Calculations on InGaAsSb (P4/mmm) (at 1 GPa) with BEEF-vdW yield a calculated band gap of 0.00 eV.
With rev-vdW-DF2, we obtain for BiNSe2F6 (Cmmm) (remark: doubtful: two programs disagree under rev-vdW-DF2) a volume of 18.6 Å³ per atom.
Calculations on trigonal BaRuPtO6 (P-31c) with SevenNet-l3i5 (machine-learned potential) yield a transverse speed of sound in a polycrystal of 2.244 km/s and an elastic Debye temperature of 300.5 K.
Calculations on rhombohedral BaCu2Al (R-3m) with optB88-vdW+U+SOC yield a density of states within about 0.2 eV of the Fermi level of 0.556 states/eV per atom.
Calculations on K2Li2SeTe (P4mm) with SevenNet-0 (machine-learned potential) yield a volume of 27.7 Å³ per atom.
With LDA, we obtain for orthorhombic Pt2FePd (Imm2) a calculated band gap of 0.00 eV.
With PBEsol, we obtain for tetragonal La2RhCd4Ge2 (I4/mmm) a bulk modulus of 72 GPa.
With r2SCAN+D3(BJ), we obtain for Ti2Pt3S3Se7 (P3m1) (on the lattice of Zr2Pt3S3Se7) a mean distance to the nearest neighbour of 2.505 Å and a mean distance from the Ti site to its 6 nearest neighbours of 2.563 Å.
With HSE06, we obtain for Pb2Hf7O16 (R-3) (+3.6% shear strain between [1-100] and [0001]) a mean distance to the nearest neighbour of 2.102 Å, a shortest distance from O to its first shell of neighbours of 2.018 Å and a longest distance from O to its first shell of neighbours of 2.763 Å.
With CHGNet 0.3.0 (machine-learned potential), we obtain for MgHg2F6 (P-31m) a lowest optical phonon at the zone centre (negative if imaginary) of 37.10 cm⁻¹.
Calculations on monoclinic ordered WSe1.25Te0.75 (Cm) (+3.6% uniaxial strain along [010]) with r2SCAN+D3(BJ) yield a hole mass (harmonic mean over directions) of 0.885 m_e, an energy relative to the unstrained cell of 13.42 meV/atom and a uniaxial stress, positive in tension of 5.144 GPa.
Calculations on HgSnBi2 (P4/mmm) with rVV10 (remark: doubtful: it relaxed to a cell whose proportions differ from the given one's by over 8%) yield a volume of 30.9 Å³ per atom.
With HSE06, we obtain for monoclinic Ti5Co2 (C2/c) (at 15 GPa) (remark: doubtful: the average over energy may be far from the value at the Fermi level itself, and can even change the other way) a density of states within about 0.4 eV of the Fermi level of 0.410 states/eV per atom.
With r²SCAN, we obtain for rhombohedral ordered Ga0.4Al0.6P (R3m) a mean electron mass of 0.35 electron masses.
With PBEsol, we obtain for hexagonal molybdic anhydride (MoO3) (P63) a mean electron mass of 1.07 electron masses.
With PBEsol, we obtain for tetragonal Cd5CrNi2O8 (P4/mmm) an elastic constant C13 of 111.5 GPa, an elastic constant C33 of 146.9 GPa, an elastic constant C44 of 31.32 GPa, a largest spin moment on one atom of 2.577 μB, a Poisson's ratio (Hill average) of 0.378 and a longitudinal speed of sound in a polycrystal of 5.132 km/s.
With SevenNet-l3i5 (machine-learned potential), we obtain for orthorhombic CoAl2SeO8 (Cmmm) a volume of 9.5 Å³ per atom.
With r²SCAN, we obtain for hexagonal Nb3Pt2 (P63/mmc) (on the lattice of Mo3Pt2) a density of states within about 0.2 eV of the Fermi level of 0.731 states/eV per atom.
With PBEsol, we obtain for rhombohedral CsHgN3O6 (R3) a volume of 15.5 Å³ per atom.
With rev-vdW-DF2, we obtain for rhombohedral As2S2Se (R-3m) a hole mass (harmonic mean over directions) of 0.375 m_e, a shear modulus (Hill average) of 27.22 GPa, a Young's modulus (Hill average) of 66.77 GPa, an elastic constant C11 of 115.6 GPa and an elastic constant C12 of 33.22 GPa.
Calculations on Pb2Sn6Se7S (Cm) (-1% biaxial strain in the (010) plane) with rev-vdW-DF2 yield a calculated smallest direct gap of 0.542 eV.
With MACE-MPA-0 (machine-learned potential), we obtain for pre-perovskite lead(II) titanate (I4/m) (-1.2% uniaxial strain along [001]) an energy relative to the unstrained cell of 0.857 meV/atom and a uniaxial stress, positive in tension of -1.471 GPa.
With WC, we obtain for 2H-copper(I) chromite (spins parallel) a largest spin moment on one atom of 2.666 μB. In experiments on CuCrO2 (R-3m), the ordered moment is 2.8 μB (for Cr, give or take 0.2, the largest moment of an elliptical helix, at 5 K, by neutron diffraction, on a single crystal).
Calculations on tetragonal Sr4Pb3O10 (I4/mmm) with TPSS (remark: doubtful: it includes the strain energy of another functional's geometry) yield an energy of formation of -1.83 eV per atom.
Calculations on cubic Ta2MoOs (Fm-3m) (+1.5% biaxial strain in the (111) plane) with HSE06 yield a calculated band gap of 0.00 eV.
With r²SCAN, we obtain for Fe6PtNi (Fm-3m) (remark: doubtful: it includes the strain energy of another functional's geometry) an energy of formation of -0.03 eV per atom.
With r²SCAN, we obtain for ScWNi (Imma) a net moment of 0.23 μB per atom.
With rVV10, we obtain for orthorhombic C2H6Br5SeTa (Cmc21) (+1.6% biaxial strain in the (100) plane) a hole mass (harmonic mean over directions) of 2.613 m_e, an energy relative to the unstrained cell of 0.748 meV/atom and a mean in-plane stress, positive in tension of 0.381 GPa.
Calculations on tetragonal RbCdCl2Br (P4/mmm) with PBEsol yield a mean electronic relative permittivity of 3.629 and a long-wavelength refractive index (mean over directions) of 1.905.
With r²SCAN, we obtain for L12 FePd3 (Pm-3m) (spins alternating (110) planes) a density of 10.80 g/cm³ and a mean distance to the nearest neighbour of 2.723 Å.
Calculations on rhombohedral Rh2Pd3 (R-3m) (at 8 GPa) with rSCAN yield a density of states within about 0.2 eV of the Fermi level of 1.627 states/eV per atom.
Calculations on tetragonal Sc4CAs2 (I4/mmm) with PBEsol yield an energy of formation of -1.01 eV per atom.